DFT results

As measured, undoped BaPdI4O12 (P1) has a band gap of 1.97 eV (UV-vis diffuse reflectance).
Task: estimate the HSE12s result for a neutral missing oxygen atom (site 9 of 12) in BaPdI4O12 [P1, #1] (periodic cell with 36 atoms).
Answer: theoretical widest DOS gap near the Fermi level EF 3.215 eV and theoretical gap between the highest occupied and lowest unoccupied levels 3.215 eV

Task: estimate the PET-OMat-S (machine-learned potential) result for FeZn2Al6 [P-62m, #189].
Answer: enthalpy of formation -0.12 eV/atom

Task: estimate the r²SCAN+SOC result for Ag substituting for Ta in L12 TaRh3 [Pm-3m] (1 in 8).
Answer: energy of substitution 3.62 eV

Q: What does DFT-r2SCAN give for a neutral missing rhodium atom in IrRh [Pmmn, #59] (Ir-rich environment, 32 atoms per supercell)?
A: The defect formation enthalpy ΔHf is 1.69 eV.

Task: estimate the DFT-r2SCAN result for a magnesium substitutional on indium in SrScPt2In [I-4m2, #119] (site fraction 1/5).
Answer: energy of substitution 0.17 eV

Task: estimate the PBE0+SOC result for Si4Ge3Sn [C2].
Answer: theoretical widest DOS gap near the Fermi level EF 0.991 eV and theoretical gap between the highest occupied and lowest unoccupied levels 0.991 eV

Q: What does DFT-HSE06 give for a bromine substitutional on iodine in a sheet of AcPtI (x_Br = 12.5%)?
A: The conduction band minimum below the vacuum level is 4.00 eV.

Q: What does HSE12s give for the (110) surface of Rb2AgRhCl6 [Fm-3m] (14.0 Å film)?
A: The ionisation energy is 7.45 eV.

Task: estimate the DFT-r2SCAN result for a sheet of WReSe4.
Answer: mean nearest-neighbour (NN) spacing 2.513 Å, geometric thickness (center to center of the outermost atoms) 3.528 Å, a-axis length 3.261 Å, length of lattice vector b 5.793 Å and average distance between Se and its 3 nearest neighbours 2.537 Å

Q: What does sX-LDA give for the (100) surface of In2Al3Sb5 [Imm2, #44] (t_film = 8.9 Å)?
A: The theoretical Eg is 1.15 eV.

Task: estimate the DD-RSH-CAM result for KHS [R3m, #160].
Answer: theoretical widest DOS gap near the Fermi level EF 6.248 eV and theoretical gap between the highest occupied and lowest unoccupied levels 6.248 eV

Task: estimate the DFT-PBEsol result for a carbon substitutional on oxygen in cubic antiperovskite Ca3GeO (x_C = 25%) (remark: doubtful: the moment doesn't fit the electron count, so bands are partly filled on this k-mesh).
Answer: net spin magnetic moment per cell 0.889 Bohr magnetons and largest atomic spin magnetic moment 0.357 Bohr magnetons

Q: What does HISS give for ScTi7Ni4 [Cm] (close pair)?
A: The near-Fermi-level density of states (DOS, window half-width ≈ 0.4 eV) is 0.490 states/eV per atom.

Task: estimate the DFT-PBEsol result for Zn8S2TeSe5 [Pm, #6].
Answer: electron effective mass 0.11 mₑ

Q: What does DFT-r2SCAN give for a lanthanum substitutional on barium in BaMg2Ga6 [Immm, #71] (site fraction 1/4)?
A: The energy of substitution is -0.24 eV.

Task: estimate the DFT-PBEsol result for a cobalt substitutional on chromium (next to 1 Cr, 1 Se and 5 Te) in Cr5Te6Se2 [C2/m, #12] (site fraction 1/10).
Answer: near-Fermi-level density of states (DOS, window half-width ≈ 0.4 eV) 0.463 states/eV per atom, degree of spin polarisation around EF 53.31 %, net spin magnetic moment per cell 25.45 Bohr magnetons and largest atomic spin magnetic moment 2.909 Bohr magnetons

Task: estimate the r²SCAN+SOC result for a neutral missing selenium atom (next to 3 In and 1 Sb) in AgIn4SbSe8 [R3m, #160] (vs. pure elements, 28 atoms/cell) (remark: doubtful: it includes the strain energy of another functional's geometry).
Answer: defect formation enthalpy ΔHf 1.30 eV

Task: estimate the DFT (LDA) result for CaHgBr2 [R-3m, #166] (remark: doubtful: it relaxed to a cell whose proportions differ from the given one's by over 8%).
Answer: mh* (harmonic average over directions) 1.213 mₑ, elastic constant C11 25.40 GPa, elastic constant C12 6.28 GPa, elastic constant C13 4.40 GPa and elastic constant C33 25.36 GPa

Q: What does DFT-HSE06 give for the (100) surface of LaPtGe3 [I4mm, #107] (t_film = 4.5 Å)?
A: The near-Fermi-level density of states (DOS, window half-width ≈ 0.2 eV) is 0.356 states/eV per atom.

Task: estimate the DFT-PBEsol result for Li2BaSiSTeSe2 [Cm].
Answer: vL (polycrystal) 3.744 km s⁻¹, transverse elastic wave velocity in the polycrystal 2.035 km s⁻¹ and θD from elastic constants 230.2 K

Task: estimate the mBEEF result for a lead substitutional on gallium in CaRh3Ga2 [P6/mmm, #191] (site fraction 1/12).
Answer: near-Fermi-level density of states (DOS, window half-width ≈ 0.4 eV) 0.537 states/eV per atom

Task: estimate the DFT-PBEsol result for SrZnGa2 [Cmcm, #63].
Answer: K0 52 GPa

Task: estimate the DFT-HSE06 result for the (010) surface of Mg2RhNiSb2 [Ibam] (6.2 Å film).
Answer: work function φ 4.19 eV

Q: What does r²SCAN+rVV10 give for a neutral Mn vacancy in CsLiMnTe2 [I-4m2] (45-atom cell) (remark: not the ground state)?
A: The net spin magnetic moment per cell is 38 Bohr magnetons and the largest atomic spin magnetic moment is 4.518 Bohr magnetons.

Task: estimate the SevenNet-0 (machine-learned potential) result for Pt8Ni [I4/mmm, #139].
Answer: mean atomic volume 15.2 Å3/atom

Q: What does N12 give for Ba2CaIn2Sb4 [C2/m, #12]?
A: The near-Fermi-level density of states (DOS, window half-width ≈ 0.2 eV) is 0.209 states/eV per atom.

Task: estimate the r²SCAN+D3(BJ) result for ScSbSe2Te [Cm].
Answer: electron effective mass 0.51 mₑ

Task: estimate the r²SCAN-L result for Al substituting for Sn in SnSb2Te4 [R-3m] (1 in 4).
Answer: theoretical gap between the highest occupied and lowest unoccupied levels 0.000 eV

Task: estimate the DFT-r2SCAN result for the (100) surface of HfMoGe [Pnma, #62] (t_film = 3.5 Å).
Answer: mean nearest-neighbour (NN) spacing 2.596 Å, z_max − z_min of the slab's atomic positions 2.132 Å and minimum distance between any two atoms 2.587 Å

Task: estimate the DFT-PBEsol result for a neutral S vacancy (site 5 of 10) in Hf3ZrTaS10 [P3m1] (45-atom cell).
Answer: near-Fermi-level density of states (DOS, window half-width ≈ 0.4 eV) 0.352 states/eV per atom

Task: estimate the r²SCAN+rVV10 result for neutral antisite selenium on the sulfur sublattice (site 2 of 2) in Mo2S2SeTe [P-6m2, #187] (vs. pure elements, 36 atoms/cell).
Answer: defect formation enthalpy ΔHf 0.35 eV

Q: What does DFT-PBEsol give for NiPdCuSn [F-43m, #216]?
A: The near-Fermi-level density of states (DOS, window half-width ≈ 0.4 eV) is 0.513 states/eV per atom and the ΔH_mix relative to Ni2CuSn (Fm-3m) and Pd2CuSn (Fm-3m) is 39.03 meV atom⁻¹.